First-principles data

According to DFT-LDA, monoclinic Cr2Br5 (space group C2/c) has a largest on-site spin moment of 3.982 μB.

According to rSCAN, a 2D form of GeCrTe3 has a largest on-site spin moment of 2.958 μB.

At the GGA-PBEsol level, 2H-barium manganese trioxide (space group P63/mmc) (+1.5% (0001) biaxial strain) shows a largest on-site spin moment of 2.676 μB, a ΔE vs. the undeformed cell of 3.658 meV per atom and a mean in-plane stress (negative in compression) of 3.032 GPa. Experimentally, unstrained BaMnO3 (P63/mmc) has an ordered moment of 1.31 μB (for Mn, 1.7 K, neutron powder diffraction).

At the HSEsol level, tetragonal Cr2WMoPb4O12 (space group I4/mmm) (remark: not the ground state; doubtful) shows a largest on-site spin moment of 2.746 μB.